Computed values

lithium thiocyanate (LiSCN) (Pnma) by r2SCAN → shear elastic modulus 12.8 GPa, elastic modulus 32.3 GPa, Poisson's ratio ν 0.26, density ρ 1.79 g cm⁻³, bulk modulus −V(∂P/∂V) 22.6 GPa, universal anisotropy factor A_U 1.7
barium cerium cobalt oxide Ba₂CeCo₂O₆ (C2/m) by r2SCAN+U → average Bader volume of Ba 24.2 Å³, average Bader volume of Ce 15.7 Å³, average Bader volume of Co 12.7 Å³, average Bader volume of O 15.2 Å³
LiPaNS (R-3m) by r2SCAN shifted to the HSE06 gap → ordinary refractive index at 589 nm 2.22, c-axis refractive index at 589 nm 2.26
Ca₈B₃N₈ (C2/m) by r2SCAN → calculated band-gap energy 0.0 eV
cobalt zirconium sulfide CoZr₄S₈ (C2/m) by r2SCAN → log-log slope of magnetic moment versus volume 0.47, bulk modulus −V(∂P/∂V) 58.2 GPa
SrAg2Te2 (C2/c) by r2SCAN+rVV10 shifted to the HSE06 gap → n(589 nm) at 36° from the a axis 2.84, real part of the refractive index for E ∥ b at 589 nm 3.23, RI at 589 nm (37° from the c axis) 3.42
ZnCoO(PO₄) (P-1) by r2SCAN+U → main component V_zz of the EFG tensor at Zn -7.29 ×10²¹ V/m², EFG asymmetry (Zn) 0.32, absolute value of eQV_zz/h at the zinc nucleus 21.5 MHz, highest-frequency Zn NQR line 6.33 MHz, main component V_zz of the EFG tensor at P 1.51 ×10²¹ V/m², EFG asymmetry (P) 0.87
lanthanum palladium silicide LaPd₂Si (Cmcm) by r2SCAN → nearest-neighbour bond length d(Pd–Si) 2.43 Å, nearest-neighbour bond length d(La–Pd) 3.11 Å
Ca2ScHfAs4 (P2/m) by r2SCAN → intraband plasma frequency 3.06 eV, square root of the mean-square Fermi velocity 5.49 ×10⁵ m/s, electrical resistivity times electron MFP 30.5 ×10⁻¹⁶ Ω m², lowest Drude plasma frequency 2.33 eV, largest principal plasma frequency 3.40 eV, resistivity–mean free path product along the best axis 25.0 ×10⁻¹⁶ Ω m²
sodium scandium uranium selenide Na₂Sc₂USe₆ (C2/m) by r2SCAN+rVV10 shifted to the HSE06 gap → static index of refraction (electronic only) 2.39, electronic part of the relative permittivity (ε_el) 5.69, real refractive index (589 nm) 2.55, optical birefringence (λ → ∞) 0.242, Δn at 589 nm 0.343, photon energy at which the direct absorption coefficient reaches 1 μm⁻¹ 2.38 eV
CsLiCuBr4 (P-1) by r2SCAN+rVV10 → distance to the convex hull 46 meV per atom, atomisation energy per atom 3.03 eV/atom, density ρ 4.16 g cm⁻³
Ir5InAl4 (P4/mmm) by r2SCAN → B_0 233 GPa
ordered Hf₀.₅Ti₀.₅P (P-3m1) by r2SCAN → absolute value of eQV_zz/h at the titanium nucleus 10.8 MHz, highest-frequency Ti NQR line 2.31 MHz
C7H7Cl2CuN7 (P-1) by r2SCAN+rVV10 → average volume per atom 12 Å³ per atom; vs experiment: volume 12.40 Å³/atom (173 K, diffraction)
TaRuRhGa (I-4m2) by r2SCAN → formation energy -0.6 eV/atom
RbFeF4 (P4/mmm) by r2SCAN+U → nearest-neighbour bond length d(Fe–F) 1.89 Å, nearest-neighbour bond length d(Rb–F) 3.05 Å